Calculated properties

monoclinic Al2TeS4 in C2/m was studied in HSE06+D3 (remark: without LO-TO splitting), where its highest Γ-point phonon frequency equals 550 cm⁻¹.
AgZnCl3 in Cmc21 was studied in rVV10 (remark: without LO-TO splitting), where its highest Γ-point phonon frequency equals 300 cm⁻¹.
Within SevenNet-0 (machine-learned potential), orthorhombic GaNb in Cmcm (-1% isotropic strain within the (010) plane) (remark: without LO-TO splitting) is found to have a highest Γ-point phonon frequency of 278 cm⁻¹.
monoclinic Pb5Se7 in C2/m was studied in DFT-PBEsol (remark: without LO-TO splitting), where its highest Γ-point phonon frequency equals 149 cm⁻¹.
trigonal Pb6S3Se2Te in P3m1 was studied in MACE-MPA-0 (machine-learned potential) (remark: without LO-TO splitting), where its highest Γ-point phonon frequency equals 236 cm⁻¹.
rhombohedral Ni3PtSr2 in R-3m was studied in MACE-MPA-0 (machine-learned potential) (remark: without LO-TO splitting), where its highest Γ-point phonon frequency equals 172 cm⁻¹.
Within DFT-PBEsol, rhombohedral Cu3Ca in R-3m (remark: without LO-TO splitting) is found to have a highest Γ-point phonon frequency of 251 cm⁻¹.
Experimentally, NbS2 (3-layer polytype, R3m) at ambient pressure has a highest zone-centre phonon of 450 cm⁻¹ (Raman spectroscopy). Within DFT (LDA), rhombohedral niobium disulphide in R-3m (P = 1.5 GPa) (remark: without LO-TO splitting) is found to have a highest Γ-point phonon frequency of 413 cm⁻¹.
cubic VAu3Te4 in P-43m was studied in HISS (remark: without LO-TO splitting), where its highest Γ-point phonon frequency equals 268 cm⁻¹.
Within DFT-PBEsol, hexagonal Zn4NiCa in P-6m2 (remark: without LO-TO splitting) is found to have a highest Γ-point phonon frequency of 254 cm⁻¹.
Within DFT-PBEsol, orthorhombic Ni6ZnTi in Cmmm (at the lattice parameters of ZrTiNi6) (remark: without LO-TO splitting) is found to have a highest Γ-point phonon frequency of 235 cm⁻¹.
Within PET-OMat-S (machine-learned potential), orthorhombic SnZr3 in Cmcm (remark: without LO-TO splitting) is found to have a highest Γ-point phonon frequency of 202 cm⁻¹.
Within DFT-r2SCAN, monoclinic Ge5Si in P21 (remark: without LO-TO splitting) is found to have a highest Γ-point phonon frequency of 390 cm⁻¹.
Within PET-OMat-S (machine-learned potential), rhombohedral BiZnAsSe in R3m (remark: without LO-TO splitting) is found to have a highest Γ-point phonon frequency of 216 cm⁻¹.
Within DFT-r2SCAN, orthorhombic IrCoTi2Zr2Si4 in C222 (remark: without LO-TO splitting) is found to have a highest Γ-point phonon frequency of 521 cm⁻¹.
hexagonal CuYP in P-6m2 was studied in DFT-PBEsol (remark: without LO-TO splitting), where its highest Γ-point phonon frequency equals 362 cm⁻¹.
Within DFT-PBEsol, BaCu2P4 in Fddd (remark: without LO-TO splitting) is found to have a highest Γ-point phonon frequency of 441 cm⁻¹.
Within DFT-PBEsol, rhombohedral Ga2In3B2N7 in R3m (remark: without LO-TO splitting) is found to have a highest Γ-point phonon frequency of 1213 cm⁻¹.
tetragonal In2Zn2FePdTi2 in P-4m2 was studied in PET-OMat-S (machine-learned potential) (remark: without LO-TO splitting), where its highest Γ-point phonon frequency equals 246 cm⁻¹.
Ti2NbRh3 in P4/mmm was studied in DFT-HSE06 (remark: without LO-TO splitting), where its highest Γ-point phonon frequency equals 308 cm⁻¹.
In experiments on unstrained SnS2 (P-3m1), the highest zone-centre phonon is 339 cm⁻¹ (single crystal, room-temperature far-infrared reflectivity). cubic tin(IV) sulfide in Fd-3m (-3.6% strain along [001], no Poisson relaxation) was studied in DFT-r2SCAN (remark: without LO-TO splitting), where its highest Γ-point phonon frequency equals 330 cm⁻¹.
orthorhombic Na6K3As2P in Immm (+3% equibiaxial strain in (010), other strain components zero) was studied in DFT-PBEsol (remark: without LO-TO splitting), where its highest Γ-point phonon frequency equals 195 cm⁻¹.
Within DFT-PBEsol, trigonal CdMgSSe in P3m1 (-0.5% isotropic strain within the (0001) plane) (remark: without LO-TO splitting) is found to have a highest Γ-point phonon frequency of 315 cm⁻¹.
Within DFT (LDA), PdGa2 in Fm-3m (remark: without LO-TO splitting) is found to have a highest Γ-point phonon frequency of 188 cm⁻¹.